{"formula": "SnS2", "sg": "Fd-3m", "xc": "DFT-HSE06", "calculated lowest direct band-gap energy E_dir [eV]": 2.136, "experimental value": "SnS2 (CdI2 type (C6), P-3m1): smallest direct gap 2.88 eV (direct transition, optical absorption)"}
{"formula": "Al2In2Sb3As", "sg": "Cmm2", "xc": "DFT-PBE", "enthalpy of formation [eV per atom]": -0.19}
{"formula": "orthorhombic antimony(III) selenide", "sg": "Pnma", "case": "two-dimensional (2D) nanosheet, 2 layers", "xc": "r²SCAN+D3(BJ)", "VBM depth below vacuum [eV]": 5.13, "experimental value": "Sb2Se3 (orthorhombic, Pbnm setting, Pnma): ionisation energy 5.13 eV ((100) face, XPS valence band edge and secondary electron cut-off)"}
{"formula": "MgSnAs2", "sg": "R3m", "case": "neutral H interstitial, 28-atom cell", "xc": "DFT-PBE", "maximum change in position of a host atom [Å]": 0.297}
{"formula": "Ru3Al2Si", "sg": "P-3m1", "xc": "PET-OMAD-S (machine-learned potential)", "enthalpy of formation [eV per atom]": -0.72}
{"formula": "HfTiN2", "sg": "P4/nmm", "case": "(100) surface, 9.4 Å film", "xc": "DFT-PBE", "average DOS within approximately ±0.2 eV of the Fermi level [states/eV per atom]": 0.369}
{"formula": "rock-salt ZrN", "sg": "Fm-3m", "case": "(001) surface, 18.2 Å film", "xc": "DFT-PBEsol", "surface formation energy [J/m^2]": 1.57}
{"formula": "monoclinic ordered HfTa₀.₅Nb₀.₅C₂", "sg": "C2/m", "case": "(010) slab, 8.1 Å film", "xc": "DFT-PBE", "surface formation energy [J/m^2]": 3.33}
{"formula": "monoclinic ordered TaAs₀.₇₅P₀.₂₅", "sg": "C2", "case": "Si atom occupying an As lattice site (Si_As) (site 2 of 2), 1 in 12", "xc": "DFT-PBEsol", "remark": "doubtful: it includes the strain energy of another functional's geometry", "substitutional energy [eV]": 0.66}
{"formula": "rock salt indium mononitride", "sg": "Fm3̄m", "case": "(001) slab, 9.4 Å film", "xc": "PBE+D3", "work function [eV]": 4.32}
{"formula": "monoclinic rubidium germanium trichloride", "sg": "P2₁/m", "case": "(100) slab, 21.9 Å film", "xc": "HSE06@PBE", "calculated band gap [eV]": 4.63, "experimental value": "bulk RbGeCl3 (P21/m): optical gap 3.9 eV (powder, UV-visible absorption edge)"}
{"formula": "trigonal ordered InSe₀.₅S₀.₅", "sg": "P3m1", "case": "two-dimensional (2D) nanosheet, 2 layers", "xc": "PET-OMat-S+D3(BJ) (machine-learned potential)", "cleavage energy E_cl [J/m^2]": 0.33}
{"formula": "orthorhombic Pt₂CoFe", "sg": "Pmmm", "xc": "DFT-PBE", "remark": "doubtful: the run may have ended in a false, metastable or unconverged electronic or spin state", "enthalpy of formation [eV per atom]": 0.05}
{"formula": "rock-salt CaSe", "sg": "Fm-3m", "xc": "DFT-PBEsol", "calculated width of the largest electronic gap close to E_F [eV]": 1.875, "calculated energy separation between the highest filled and lowest empty states [eV]": 1.875, "experimental value": "band gap 3.85 eV (NaCl type, single crystal, 2 K, indirect, X conduction band to Γ valence band)"}
{"formula": "TaWS4", "sg": "Cm", "case": "sheet, 2 layers", "xc": "DFT (LDA)", "cleavage energy E_cl [J/m^2]": 0.39}
{"formula": "BiI3-type iron trichloride", "case": "two-dimensional (2D) nanosheet, 3 layers", "xc": "DFT (LDA)", "remark": "not the ground state", "conduction band minimum below the vacuum level [eV]": 6.89}